First-principles data

| compound | space group | case | experimental value | functional | remark | result |
|---|---|---|---|---|---|---|
| tetragonal BaCu2O2 | I4_1/amd | - | volume = 16.48 Å³/atom (diffraction) | r²SCAN | - | cell volume per atom 16.5 Å³/atom |
| IrIn5 | Pmma | neutral In vacancy (site 1 of 4), 24-atom cell, In-rich | - | HSE06 | doubtful: it includes the strain energy of another functional's geometry | formation enthalpy 1.35 eV |
| tetragonal Cs2SnCl2I2 | I4/mmm | (100) slab, 8.3 Å film | - | PBEsol | - | ionisation energy 4.78 eV |
| orthorhombic LiIrSn4 | Fmmm | Ag_Li, 1 in 4 | - | LDA | - | density of states N(E) averaged over approximately EF ± 0.4 eV 0.265 states/eV per atom |